First-principles data

At the PET-OMat-S (machine-learned potential) level, YMn2Zn (R3m) (remark: without LO-TO splitting) shows a top zone-centre optical mode of 263 cm⁻¹.

At the PET-OMAD-S (machine-learned potential) level, Sr2AuO2Cl (R-3m) (remark: without LO-TO splitting) shows a top zone-centre optical mode of 587 cm⁻¹.

At the r2SCAN level, TaNO (I41md) (-1.5% (001) biaxial strain) (remark: without LO-TO splitting) shows a top zone-centre optical mode of 790 cm⁻¹. In experiments on unstrained TaNO (P21/c), the highest zone-centre phonon is 835 cm⁻¹ (powder, Raman at ambient conditions).

According to r²SCAN+D3(BJ)-ATM, BeZn2S3 (Imm2) (at 9 GPa) (remark: without LO-TO splitting) has a top zone-centre optical mode of 617 cm⁻¹.

According to rVV10, ordered VS1.25Te0.75 (P3m1) (remark: without LO-TO splitting) has a top zone-centre optical mode of 340 cm⁻¹.

According to HSE06+D3(BJ), As2Sb2S3Se3 (R3m) (remark: without LO-TO splitting) has a top zone-centre optical mode of 312 cm⁻¹.

According to r2SCAN, beta-tin (I41/amd) (-1.2% axial strain in the [100] direction) (remark: without LO-TO splitting) has a top zone-centre optical mode of 126 cm⁻¹. Experiment gives unstrained Sn (β-Sn, I41/amd) a highest zone-centre phonon of 132.5 cm⁻¹ (Γ5 mode, neutron scattering).

According to LDA, rock-salt gallium nitride (Fm-3m) (-2% (111) biaxial strain) (remark: doubtful: the pseudopotential, basis or grid may have caused an error; without LO-TO splitting) has a top zone-centre optical mode of 360 cm⁻¹. Experiment gives unstrained GaN (F-43m) a highest zone-centre phonon of 552 cm⁻¹.

At the r2SCAN level, Pb3Sn2S4Se (R3m) (-0.8% (0001) biaxial strain) (remark: without LO-TO splitting) shows a top zone-centre optical mode of 236 cm⁻¹.

At the PET-MAD-S 1.6 (machine-learned potential) level, Ag2ZnIn (R3m) (remark: without LO-TO splitting) shows a top zone-centre optical mode of 175 cm⁻¹.

At the PET-OMat-S (machine-learned potential) level, Ba2SrMgS4 (Cmmm) (remark: without LO-TO splitting) shows a top zone-centre optical mode of 268 cm⁻¹.

According to r2SCAN, Mg2ZnCdTe4 (Pm) (+2.4% (001) biaxial strain) (remark: without LO-TO splitting) has a top zone-centre optical mode of 250 cm⁻¹.